DFT results

| compound | space group | system | theory | remark | result | measured |
|---|---|---|---|---|---|---|
| planar-constrained hexagonal h-Al0.67Sc0.33N with 2.08% of the cations replaced by La | - | no applied stress, one SQS realization with cell contents Al31Sc16LaN48 | GGA-PBEsol | not checked against measurements | lattice constant a 3.457 Å; lattice constant c 4.297 Å | - |
| polar orthorhombic (Pca21) Hf0.5Zr0.5O2 with Sn on 6.25% of the cation sites | - | (111) film at 0% biaxial strain, one quasi-random Hf15Zr15Sn2O64 cell | r2SCAN+rVV10 | not checked against measurements | lattice constant a 5.257 Å; lattice constant b 5.034 Å; lattice constant c 5.062 Å | - |
| wurtzite-type AlN containing Zr at 6.25% of cation sites and charge-balancing cation vacancies at 2.08% of cation sites | - | no applied stress, one SQS realization with cell contents Al44Zr3N48 | GGA-PBEsol | not checked against measurements | lattice constant a 3.158 Å; lattice constant c 4.960 Å | - |
| AlCV2 | No. 194 | - | r²SCAN | - | lattice constant a 2.886 Å; lattice constant c 13.119 Å; formation energy (against diamond) -0.62 eV/atom | a = 2.918 Å (powder, X-ray diffraction) |
| Ruddlesden-Popper-type Sr4Ti3O10 | - | (001) film at +0.5% biaxial strain, space group Cmce, the ideal Ruddlesden-Popper cell's axes a ≤ b | DFT-LDA | not checked against measurements; its symmetry isn't settled | lattice constant a 3.868 Å; lattice constant b 3.868 Å; lattice constant c 27.675 Å; volume per formula unit 207.06 Å³; mean bond angle at the anions that join octahedra 176.6 degrees | - |
| B1-phase GaN with Mg occupying 25% and Nb occupying 12.5% of cation sites | - | no applied stress, one SQS realization with cell contents Ga30Mg12Nb6N48 | GGA-PBEsol | not checked against measurements | lattice constant a 4.287 Å | - |
| magnesium-doped ZrO2 in the polar Pca2_1 phase, Mg on 3.12% of cation sites with compensating V_O on 1.56% of O sites | - | (111)-oriented film at -2% biaxial strain, single Zr31MgO63 special quasirandom structure | r2SCAN+rVV10 | not checked against measurements | lattice constant a 5.217 Å; lattice constant b 5.032 Å; lattice constant c 5.060 Å | - |
| w-AlN:Sc with Sc at 27.1% of cation sites | - | (0001)-oriented film at 0% biaxial strain, single Al35Sc13N48 special quasirandom structure | GGA-PBEsol | not checked against measurements | lattice constant a 3.235 Å; lattice constant c 4.997 Å | - |
| samarium-doped HfO2 in the polar Pca2_1 phase, Sm on 12.5% of cation sites with compensating V_O on 3.12% of O sites | - | no applied stress, one SQS realization with cell contents Hf28Sm4O62 | DFT-LDA | not checked against measurements | lattice constant a 5.205 Å; lattice constant b 5.030 Å; lattice constant c 5.079 Å | - |
| planar-constrained hexagonal h-GaN with 2.08% of the cations replaced by B | - | no applied stress, one SQS realization with cell contents Ga47BN48 | DFT-LDA | not checked against measurements | lattice constant a 3.255 Å; lattice constant c 4.737 Å | - |
| polar orthorhombic (Pca21) ZrO2 with 12.5% Ge on the cation sites, the dopants filling adjacent cation planes in turn, normal to the a axis | - | variable-cell relaxation to zero stress, Zr28Ge4O64 supercell | r2SCAN+rVV10 | not checked against measurements | lattice constant a 5.242 Å; lattice constant b 5.033 Å; lattice constant c 5.077 Å | - |
| anatase TiO2 co-doped with 1 Er and 1 Ta on Ti sites per 8 formula units | - | minimum-energy configuration among those examined, symmetry P1, at zero applied stress, ideal anatase axes ordered a ≤ b | GGA-PBEsol | not checked against measurements | lattice constant a 3.787 Å; lattice constant b 3.840 Å; lattice constant c 10.038 Å; volume per formula unit 36.49 Å³; largest deviation of a cell angle from 90° 0.3 degrees | - |
| InNiY | No. 189 | - | r²SCAN | - | lattice constant a 7.408 Å; lattice constant c 3.792 Å | a = 7.486, c = 3.784 Å (Fe2P type) |
| Ta3Be2 | P4/mbm | - | RPBE | - | lattice constant a 6.5515 Å; lattice constant c 3.3696 Å | a = 6.5, c = 3.32 Å (U3Si2 type) |
| yttrium-doped wurtzite AlN (16.7% of cation sites) with dopants filling consecutive basal planes in turn | - | variable-cell relaxation to zero stress, Al40Y8N48 supercell | r2SCAN+rVV10 | not checked against measurements | lattice constant a 3.205 Å; lattice constant c 5.171 Å | - |
| ThCr2Si2-type As2Rh2Sr | - | - | r²SCAN | - | lattice constant a 4.046 Å; lattice constant c 12.182 Å | a = 4.112, c = 11.431 Å (single crystal, single-crystal X-ray diffraction) |
| 8-formula-unit CaTiO3 perovskite supercell with 1 Al substituted for Ti and 1 F for O | - | most favorable arrangement found, cell and ions relaxed, space group P1, referred to pseudo-cubic axes a ≤ b ≤ c | DFT-LDA | not checked against measurements | lattice constant a 3.741 Å; lattice constant b 3.757 Å; lattice constant c 3.777 Å; volume per formula unit 53.07 Å³; mean bond angle at the anions that join octahedra 153.4 degrees; largest deviation of a cell angle from 90° 1.2 degrees | - |
| CaTiO3 (perovskite) | - | (111) film at +2% biaxial strain, space group Pc, pseudocubic axes a ≤ b ≤ c | r2SCAN+rVV10 | not checked against measurements | lattice constant a 3.833 Å; lattice constant b 3.833 Å; lattice constant c 3.855 Å; volume per formula unit 56.60 Å³; mean bond angle at the anions that join octahedra 154.4 degrees; largest deviation of a cell angle from 90° 1.6 degrees | - |
| rutile TiO2 with 1 Ti replaced by Al and 1 by Ta in a supercell of 8 formula units | - | most stable configuration found, (110)-oriented film coherently strained on IrO2, Cm symmetry, ideal rutile axes with a ≤ b | r2SCAN+rVV10 | not checked against measurements; for one orientation of the dopants | lattice constant a 4.491 Å; lattice constant b 4.491 Å; lattice constant c 3.161 Å; volume per formula unit 31.87 Å³; largest deviation of a cell angle from 90° 0.1 degrees | - |
| GaLaPt | No. 62 | cell setting with b < a < c | r²SCAN | - | lattice constant a 7.286 Å; lattice constant b 4.552 Å; lattice constant c 7.813 Å | - |
| BLuNi4 | No. 191 | - | r²SCAN | - | lattice constant a 4.884 Å; lattice constant c 6.864 Å | a = 4.934, c = 6.918 Å (298 K) |
| rutile TiO2 with 1 La for Ti and 1 interstitial H in 16 formula units | - | lowest arrangement found, stress-free, space group P1, the ideal rutile cell's axes a ≤ b | GGA-PBEsol | not checked against measurements; the rutile cell is partly reconstructed; the rutile cell can't hold a distortion that may lower it | lattice constant a 4.602 Å; lattice constant b 4.681 Å; lattice constant c 3.006 Å; volume per formula unit 32.37 Å³; largest deviation of a cell angle from 90° 1.2 degrees | - |
| lutetium-doped HfO2 in the polar Pca2_1 phase, Lu on 6.25% of cation sites with compensating V_O on 1.56% of O sites | - | no applied stress, one SQS realization with cell contents Hf30Lu2O63 | GGA-PBEsol | not checked against measurements | lattice constant a 5.236 Å; lattice constant b 5.028 Å; lattice constant c 5.065 Å | - |
| Hf0.5Zr0.5O2 in the polar orthorhombic Pca2_1 structure with Ca replacing 3.12% of the cations and O vacancies on 1.56% (compensating) and 3.12% (uncompensated) of the O sites | - | no applied stress, one SQS realization with cell contents Zr16Hf15CaO61 | r²SCAN | not checked against measurements | lattice constant a 5.243 Å; lattice constant b 5.056 Å; lattice constant c 5.091 Å | - |
| wurtzite Al0.67Sc0.33N carrying Ca on the cation sublattice at 8.33% site occupancy and O on the anion sublattice at 8.33% site occupancy | - | no applied stress, one SQS realization with cell contents Al28Sc16Ca4N44O4 | GGA-PBEsol | not checked against measurements | lattice constant a 3.320 Å; lattice constant c 5.003 Å | - |
| zinc blende ZnO with uncompensated vacancies on 2.08% of the O sites | - | variable-cell relaxation to zero stress, Zn48O47 supercell | GGA-PBEsol | not checked against measurements | lattice constant a 4.533 Å | - |
| halite-structured Al0.67Sc0.33N with a cation-site Be occupancy of 2.08% and an anion-site O occupancy of 2.08% | - | no applied stress, one SQS realization with cell contents Al31Sc16BeN47O | GGA-PBEsol | not checked against measurements | lattice constant a 4.209 Å | - |
| polar orthorhombic (Pca21) HfO2 with Ti on 6.25% of the cation sites | - | (111)-oriented film at +1% biaxial strain, single Hf30Ti2O64 special quasirandom structure | DFT-LDA | not checked against measurements | lattice constant a 5.197 Å; lattice constant b 4.975 Å; lattice constant c 4.995 Å | - |
| Sc/Ta-substituted SrTiO3 in the perovskite structure (1 Ti-site Sc and 1 Ti-site Ta per 8 f.u.) | - | most favorable arrangement found, cell and ions relaxed, space group P1, referred to pseudo-cubic axes a ≤ b ≤ c | r2SCAN+rVV10 | not checked against measurements; functionals give different space groups | lattice constant a 3.930 Å; lattice constant b 3.930 Å; lattice constant c 3.934 Å; volume per formula unit 60.76 Å³; mean bond angle at the anions that join octahedra 168.8 degrees; largest deviation of a cell angle from 90° 0.2 degrees | - |
| polar orthorhombic (Pca21) HfO2 with Ce on 6.25% of the cation sites | - | (111) film at +1% biaxial strain, one quasi-random Hf30Ce2O64 cell | GGA-PBEsol | not checked against measurements | lattice constant a 5.268 Å; lattice constant b 5.070 Å; lattice constant c 5.089 Å | - |
| layered hexagonal (held flat) ZnO | - | clamped to the wurtzite phase's (0001) plane at -3% biaxial strain | GGA-PBEsol | not checked against measurements | lattice constant a 3.132 Å; lattice constant c 5.182 Å | - |
| planar-constrained hexagonal h-Al0.75Sc0.25N with 25% of the cations replaced by Ga | - | no applied stress, one SQS realization with cell contents Al24Sc12Ga12N48 | r²SCAN | - | lattice constant a 3.406 Å; lattice constant c 4.363 Å | - |